First-principles data

B₂NSb (space group P6̄m2, #187) by rev-vdW-DF2 => volume 15 Å³ per atom
Ni₂InBi (space group P4mm, #99), 12 GPa by DFT (PBE) => volume 17 Å³ per atom
Ir5CoAl6 (space group Cmmm) by r2SCAN meta-GGA => volume 13 Å³ per atom
W₂Mo₂S₅Se₃ (space group P3m1, #156) by PBE+D3(BJ) => volume 18 Å³ per atom
Ba₂TiPbO₆ (space group Amm2, #38), (001)-plane biaxial strain: +1.5% by DFT (PBE) => volume 15 Å³ per atom
Sr₂TiMoO₆ (space group P4/mmm, #123) by MACE-MPA-0 (machine-learned potential) => volume 13 Å³ per atom
LuCrO₃ (space group Pnma, #62) by PET-OMat-S (machine-learned potential) (remark: not the ground state) => volume 11 Å³ per atom
Y4AsO4Cl (space group C2/m) by DFT (PBE) => volume 18 Å³ per atom
Pb₄SSeTe₂ (space group C2/m, #12), [100] axis strained uniaxially by +1.5% by PET-OMat-S (machine-learned potential) => volume 32 Å³ per atom
Fe₃SnGe (space group R3m, #160), (0001)-plane biaxial strain: -1.5% by DFT (PBE) => volume 15 Å³ per atom
ordered Cd₀.₆₂₅Zn₀.₃₇₅Te (space group Cm, #8) by DFT (PBE) => volume 34 Å³ per atom
Co₃Ni₄Ag (space group P2/m, #10) by DFT (PBE) => volume 12 Å³ per atom
BaMg₂Bi₂ (space group P3̄m1, #164), (0001)-plane biaxial strain: +1.5% by r2SCAN+rVV10 => volume 35 Å³ per atom; vs expt.: unstrained BaMg2Bi2 (P-3m1): volume 33.63 Å³/atom (diffraction)
ZnSnN2 (space group P3m1) by DFT-LDA => volume 13 Å³ per atom
AgIn (space group R3̄m, #166), (0001)-plane biaxial strain: +2% by DFT (PBEsol) => volume 21 Å³ per atom
ordered Sn₀.₂₅Si₀.₇₅O₂ (space group Cmmm, #65) by PBE+U => volume 9 Å³ per atom
TaO2H (space group P4/mmm) by DFT (PBE) => volume 14 Å³ per atom
PtHg₂ (space group P4/mmm, #123), [110] axis strained uniaxially by +1.5% by DFT (PBEsol) => volume 22 Å³ per atom; vs expt.: unstrained PtHg2 (P4/mmm): volume 21.33 Å³/atom (diffraction)
Cd₄Zn₂S₅Te (space group P3m1, #156), 0.5 GPa by DFT (PBE) => volume 25 Å³ per atom
HgPbAsBi (space group R3m, #160) by DFT-LDA => volume 33 Å³ per atom
Dy₃Fe₂Si₃ (space group Cmcm, #63) by DFT (PBE) => volume 18 Å³ per atom
SnGe₇Si₄ (space group Cm, #8) by GFN1-xTB (tight binding) => volume 24 Å³ per atom
Ni2OSBr2 (space group Pmm2) by DFT-LDA => volume 17 Å³ per atom
ordered Zr₀.₂₅Ti₀.₇₅Si (space group Pm, #6) by DFT (PBEsol) => volume 15 Å³ per atom
Ca₃Zn₄As₄ (space group Immm, #71), 5 GPa by MACE-MPA-0 (machine-learned potential) => volume 20 Å³ per atom
GaBiO2Te (space group I4mm) by MACE-MPA-0 (machine-learned potential) => volume 19 Å³ per atom
Sc₂InN₃ (space group P3̄m1, #164) by DFT-LDA => volume 11 Å³ per atom
NaMg14V (space group P-6m2) by MACE-MPA-0 (machine-learned potential) => volume 23 Å³ per atom
SnGeGaSb₃Te₈ (space group Pm, #6), [010] axis strained uniaxially by +1.2% by PBE+D3(BJ) => volume 29 Å³ per atom
CaAgZn2 (space group Fm-3m) by DFT (PBE) => volume 19 Å³ per atom
HfZrMo₂O₈ (space group C222, #21) by DFT (PBE) => volume 14 Å³ per atom
ordered TiSi₀.₇₅Ge₀.₂₅ (space group P2/m, #10), [001] axis strained uniaxially by +1.6% by DFT (PBEsol) => volume 15 Å³ per atom